Computed values

Q: What does DFT (PBEsol) give for ordered In₀.₈₇₅Ga₀.₁₂₅Sb [P4̄m2] (under uniaxial strain of +1.6% in the [110] direction)?
A: The volume is 34.1 A^3/atom.

Experiment gives C28H12F4N4O2S2 (P-1) at ambient pressure a volume of 11.58 Å³/atom (298 K, diffraction).
Q: What does PET-MAD-S 1.6+D3(BJ) (machine-learned potential) give for C₂₈H₁₂F₄N₄O₂S₂ [P1̄] (P = 3 GPa)?
A: The volume is 9.7 A^3/atom.

Task: estimate the PET-OMat-S (machine-learned potential) result for ZnAuSb [P63mc] (-3% biaxial strain in the (0001) plane).
Answer: volume 21.6 A^3/atom

Q: What does DFT (PBEsol) give for LaLuO3 [P3m1]?
A: The volume is 14.3 A^3/atom.

Task: estimate the r2SCAN+rVV10 result for MnNbSe3 [P21/m] (remark: doubtful: this method may have relaxed the cell to another structure than the given one).
Answer: volume 20.7 A^3/atom

When VC (Fm-3m) is measured, the volume is 9.14 Å³/atom (diffraction).
Task: estimate the HSE06 hybrid DFT result for vanadium monocarbide [P6̄m2].
Answer: volume 9.1 A^3/atom

When Cu2 La2 O5 (Pbam) is measured, the volume is 12.44 Å³/atom (10 K, diffraction).
Q: What does r2SCAN meta-GGA give for Cu2 La2 O5 [Pbam]?
A: The volume is 12.4 A^3/atom.

Q: What does PET-OMat-S (machine-learned potential) give for B1 Cu1 Ti1 [P3̄m1]?
A: The volume is 11.7 A^3/atom.

Task: estimate the r2SCAN-L result for Co8Fe4GaSi3 [Pm-3m].
Answer: volume 11.1 A^3/atom

Task: estimate the DFT (PBEsol) result for Fe7Pt [Pmmm].
Answer: volume 11.8 A^3/atom

Q: What does r2SCAN meta-GGA give for SrMgAg4Sn2 [R-3m]?
A: The volume is 22.4 A^3/atom.

When CaZrO3 (Pm-3m) is measured, the volume is 12.99 Å³/atom (diffraction).
Q: What does r2SCAN meta-GGA give for calcium zirconium oxide [Amm2]?
A: The volume is 14.2 A^3/atom.

Task: estimate the PET-OMat-S (machine-learned potential) result for calcium digermanide [P4₂/mnm].
Answer: volume 32.8 A^3/atom

Task: estimate the HSE06+D3(BJ) result for Cr1 Rh1 Te1 [Cmcm] (P = 4 GPa).
Answer: volume 17.3 A^3/atom

Task: estimate the r2SCAN meta-GGA result for H1 La1 S1 [P6̄m2].
Answer: volume 18.3 A^3/atom

Task: estimate the DFT (PBEsol) result for Ta2Ag [Fmmm].
Answer: volume 17.2 A^3/atom

Task: estimate the DFT (PBEsol) result for Au1 Ni1 Pt1 Zn1 [P4/mmm] (FM ordering).
Answer: volume 14.0 A^3/atom

Experiment gives C2H6Br2SSe (P21/c) a volume of 14.88 Å³/atom (100 K, diffraction).
Q: What does r2SCAN+D3(BJ) give for C₂H₆Br₂SSe [P2₁/c]?
A: The volume is 15.0 A^3/atom.

Q: What does GFN1-xTB (tight binding) give for C2 Ge2 Pb1 Si3 [P4̄m2]?
A: The volume is 17.2 A^3/atom.

Q: What does MACE-MPA-0 (machine-learned potential) give for Co2 Cu3 Pt2 [C2/m] (under biaxial strain of +1.5% in the (001) plane)?
A: The volume is 13.2 A^3/atom.

Q: What does DFT (PBEsol) give for CaPbTeO6 [P312]?
A: The volume is 14.1 A^3/atom.

Q: What does DFT (PBEsol) give for Pt1 Zn8 [I4/mmm] (under biaxial strain of +2% in the (001) plane)?
A: The volume is 14.1 A^3/atom.

Q: What does r2SCAN+rVV10 give for As1 B2 In2 Sb3 [P3m1]?
A: The volume is 24.3 A^3/atom.

Q: What does SevenNet-0 (machine-learned potential) give for Ni3PO7 [R3m] (remark: not the ground state; doubtful: it relaxed to a cell whose proportions differ from the given one's by over 8%)?
A: The volume is 11.3 A^3/atom.